First-principles data

ordered Ta$_{0.5}$Nb$_{2.5}$Sn in P4$_2$/mcm by r2SCAN => shear modulus μ 40 GPa, E 113 GPa
Ag2MgSiTe4 in Pmn21 by r2SCAN => incompressibility 42 GPa
fcc scandium(III) hydride by r2SCAN => shear modulus μ 44 GPa, E 118 GPa
Y3Zr9Pt9Au3Sb16 in R3 by HSE06 => calculated direct band gap 1.18 eV, calculated E$_{gap}$ with SO coupling 0.97 eV
Mg$_6$HfV$_2$O$_{10}$ in P2$_1$/m, temperature: 300 by r2SCAN => four-phonon scattering fraction for heat-carrying modes at 300 K from the Boltzmann transport equation with r2SCAN 10.0 %, mean free path above which phonons carry half of the heat at 300 K (Boltzmann transport, r²SCAN) 14.1 nm
AgScO$_2$ in P6$_3$/mmc by r2SCAN => calculated E$_{gap}$ 2.56 eV; vs measured: AgScO2 (R-3m): optical gap 3.8 eV (powder, diffuse reflectance)
La$_3$YW$_4$B$_{16}$ in Pm, (001) slab by r2SCAN => surface energy σ 2.13 J/m²
KLaCd$_2$Te$_2$S$_2$ in P-3m1 by G0W0 from r2SCAN (with r2SCAN's spin-orbit coupling added) => calculated minimum direct band gap (G0W0+SOC) 2.60 eV, calculated G0W0+SOC direct–fundamental gap difference 0.00 eV
orthorhombic CaVO3 in Pnma by r2SCAN, from the optical spectrum => plasma frequency of the Drude term 2.26 eV
AgCu$_2$Cd$_2$V$_3$O$_{12}$ in I4$_1$/a, temperature: 300 by r2SCAN (remark: without scattering by spins) => lattice thermal conductivity along the most conductive direction at 300 K (BTE, r2SCAN) 1.26 W/(m·K), isotropic average of the lattice thermal conductivity tensor at 300 K without isotopic disorder (phonon Boltzmann equation, r2SCAN meta-GGA) 1.14 W/(m·K), a-axis lattice thermal conductivity at 300 K (r2SCAN, phonon BTE) 1.26 W/(m·K), lattice thermal conductivity along the b axis at 300 K (BTE, r2SCAN) 1.26 W/(m·K), phonon thermal conductivity along the c axis at 300 K from r2SCAN Boltzmann transport calculations 0.90 W/(m·K)
AgBi$_5$S$_8$ in C2/m, temperature: 600, bands: hse06, carriers: holes, doping: 19 by strained cells' stresses (r2SCAN) => longitudinal modulus C$_L$ as entered in AMSET 66 GPa
ordered Ga$_{1.25}$Al$_{0.75}$Se$_3$ in R3m by r2SCAN+rVV10 => shear modulus μ 23 GPa, E 57 GPa
ordered Mg$_{0.25}$Hg$_{0.25}$Cd$_{0.5}$S in I-42m by r2SCAN => interband spacing to the next-higher band at the electron band edge 2.38 eV, minimum energy spacing between the highest and second-highest valence bands near the band edge 0.00 eV, minimum eigenvalue of the hole effective-mass tensor 1.03 m_0, maximum eigenvalue of the hole effective-mass tensor 1.05 m_0, magnitude of the exchange splitting of the valence band edge 0.00 eV, VB1–VB2 splitting at the VBM 0.03 eV
Cu$_3$ScSe$_3$ in R-3 by r2SCAN+rVV10 => formation energy -0.78 eV per atom
dialuminum trisulfide (Al$_2$S$_3$) in Cmc2$_1$, temperature: 300 by HSE06 => κ$_{ph}$ at 300 K along the most thermally conductive direction, from the BTE at the HSE06 level 13.23 W/(m·K), mean phonon thermal conductivity κ$_{ph}$ at 300 K for isotopically pure material (Boltzmann transport, HSE06) 10.94 W/(m·K), proportion of heat-carrying phonon scattering due to 4-phonon interactions at 300 K (Peierls-Boltzmann equation, HSE06 hybrid functional) 13.6 %, phonon mean-free-path at a normalised accumulated thermal conductivity of 0.5 at 300 K (Peierls–Boltzmann equation, HSE06) 81.0 nm, lattice thermal conductivity κ$_a$ at 300 K (Boltzmann transport, HSE06 hybrid functional) 8.67 W/(m·K), lattice thermal conductivity along the b axis at 300 K from the Boltzmann transport equation with HSE06 10.71 W/(m·K)
LiLaMg$_2$ in Fm-3m, (321) slab by r2SCAN => surface energy σ 0.79 J/m²